Calculated properties

hexagonal TaWS2Se2 (space group No. 187) | PBE+D3(BJ) | mass density 8.434 g/cm^3 | mean nearest-neighbor separation 2.501 Å | lattice constant a 3.290 Å | lattice parameter c 12.33 Å | mean distance d_avg of the 6 nearest atoms from the W site 2.535 Å
MgAl2O4 spinel | PBEsol | K0 192 GPa; vs lab value: bulk modulus = 193 GPa (normal spinel, literature compression study)
Sn6PbSi3 (space group Cm) | PBEsol | theoretical band gap 0.0 eV
Mg5ZnO6 (space group C2/m), +3% shear strain between [001] and [010] | PBEsol+U (remark: doubtful) | reciprocal of the direction-averaged inverse hole effective mass 1.998 m_0